Calculated properties

DFT-r2SCAN run on primitive-mixed CuAu SnZnCu2S4, ε_biax = -1.2% in the (001) plane finished: volume per atom = 19.6 Å³/atom [experiment: unstrained SnZnCu2S4 (I-4): volume 20.02 Å³/atom (293 K, diffraction)]
HISS run on monoclinic Ga2Na2OSe3 (C2, #5) finished: volume per atom = 22.2 Å³/atom
r2SCAN+D3(BJ) run on trigonal InSBr (P3m1, #156) finished: volume per atom = 26.2 Å³/atom
PET-OMat-S+D3(BJ) (machine-learned potential) run on BClBrI (P21/m) finished: volume per atom = 32.7 Å³/atom